Simulation summary

With r2SCAN, we obtain for cesium tin telluride (Cs2Sn2Te3) in I213 a V/N of 57 A^3/atom.
When InN (P63mc) is measured, the volume is 15.39 Å³/atom (diffraction). Calculations on indium nitride (InN) in R3m with r2SCAN yield a V/N of 16 A^3/atom.
In experiments on CsSnCl3 (Pm-3m), the volume is 33.35 Å³/atom (diffraction). With r2SCAN+rVV10, we obtain for CsSnCl3 in I23 a V/N of 34 A^3/atom.
Calculations on zinc gallium rhodium oxide (ZnGaRhO4) in Imma with r2SCAN yield a V/N of 11 A^3/atom.
With r2SCAN, we obtain for AlAsGe2Si2 in Imm2 a V/N of 22 A^3/atom.
Calculations on manganese titanium oxide (Mn2TiO6) in C2/m with r2SCAN yield a V/N of 10 A^3/atom.
Calculations on intermetallic TiWRe2 in R-3m with r2SCAN yield a V/N of 15 A^3/atom.
With r2SCAN, we obtain for copper gold aluminum telluride (CuAuAl2Te4) in I-4 a V/N of 29 A^3/atom.